IrSc2CoO8 in Cmmm, #65; r2SCAN+U; average volume per atom: 11 Å3/atom
In2Ti2Mg in P4/mbm, #127; DFT (r2SCAN); average volume per atom: 21 Å3/atom
Y4Sb3Te in Pm-3m; r2SCAN+rVV10; average volume per atom: 29 Å3/atom
C10H8CuN2O6V2 in P-1, #2; r2SCAN+rVV10; average volume per atom: 10 Å3/atom
Np2LiK2S6 in C2/m, #12; r2SCAN+rVV10; average volume per atom: 27 Å3/atom
AuSc3O in I4/mcm, #140; DFT (r2SCAN); average volume per atom: 17 Å3/atom
Zn3Ag in Cmcm, #63; DFT (r2SCAN); average volume per atom: 15 Å3/atom
BiPd8Se2 in P-1, #2; DFT (r2SCAN); average volume per atom: 17 Å3/atom
AgPt5Ni4 in P4/mmm, #123; DFT (r2SCAN); average volume per atom: 14 Å3/atom
RuCo3 in P63/mmc, #194; DFT (r2SCAN); average volume per atom: 12 Å3/atom
C8H6Br4 in P-1, #2; r2SCAN+rVV10; average volume per atom: 14 Å3/atom [lab value: volume = 15.02 Å³/atom (297 K, diffraction)]
Ru2Ir in Pnma; DFT (r2SCAN); average volume per atom: 14 Å3/atom